DFT-PBEsol predicts that GeHfO8Zr2 in Cm (lattice parameters set to Zr2TiGeO8 values) (remark: doubtful) has a hole effective mass (harmonic mean over directions) of 4.906 m_e.
TPSS predicts that KS3Ta in R3m has a conduction-band effective mass of 0.48 m_e.
DFT-PBE gives Fe4Ni3Pt in Cmmm (+2% [010] uniaxial strain) a density of states N(E) averaged over approximately E_F ± 0.2 eV of 0.630 states/eV per atom, a spin polarization around the Fermi energy of -46.04 %, a maximum site-projected spin moment of 2.727 μB, an elastic strain energy of 3.061 meV atom⁻¹ and a stress along the uniaxial loading direction (positive for tension) of 4.040 GPa.
DFT-r2SCAN predicts that CuMgSe2 in R3m (+1% [0001] uniaxial strain) has a density of states N(E) averaged over approximately E_F ± 0.2 eV of 0.574 states/eV per atom and a Fermi-surface average of v_F of 3.581 10⁵ m/s.
LDA+U gives MnSnTa2O8 in C2/m (spins alternating (010) planes) (remark: doubtful: it includes the strain energy of another functional's geometry) a total energy relative to the ferromagnetically initialized calculation of -3.85 meV per Mn atom.
DFT-PBEsol gives Cr2Hf5N8W in Cm (remark: not the ground state) a formation energy of -1.11 eV per atom.
SevenNet-0 (machine-learned potential) gives CrSb (chromium antimonide) in P63/mmc (at 10 GPa) a V/N of 18.6 Å³ per atom. In experiments on CrSb (P63/mmc) at ambient pressure, the volume is 19.88 Å³/atom (diffraction).
r²SCAN+D3(BJ) predicts that BiSbSeTe2 in C2/m ((100) biaxial strain, ε = +1.6%) has an elastic strain energy of 3.896 meV atom⁻¹ and a mean biaxial stress (tension positive) of 1.209 GPa.
DFT-r2SCAN gives HfO8Ti2Zr in Amm2 (remark: doubtful) a conduction-band effective mass of 1.14 m_e.
MACE-MPA-0 (machine-learned potential) gives O6SrTi3 in P4/mmm a G_H of 26.80 GPa, an E_VRH of 76.56 GPa, an elastic stiffness c11 of 292.9 GPa, an elastic stiffness c12 of 147.7 GPa, an elastic stiffness c13 of 105.5 GPa and an elastic stiffness c33 of 303.6 GPa.
SCAN gives As2CaNi2 in I4/mmm a density of states N(E) averaged over approximately E_F ± 0.2 eV of 0.484 states/eV per atom.
DFT-r2SCAN predicts that CdPbTe2 in R-3m (-2.4% [0001] uniaxial strain) has a V/N of 31.1 Å³ per atom.
DFT-PBE predicts that Cu2P2Zr in P-3m1 has a V/N of 15.6 Å³ per atom.
DFT-r2SCAN gives Se5SnTe3W3 in Pm (-4.5% [010] uniaxial strain) a density of states N(E) averaged over approximately E_F ± 0.4 eV of 0.244 states/eV per atom.
r²SCAN+rVV10 predicts that WMoO4 in P-6m2 has a V/N of 11.3 Å³ per atom.
DFT-PBE predicts that Ba2O6SbV in Amm2 has a hole effective mass (harmonic mean over directions) of 1.832 m_e.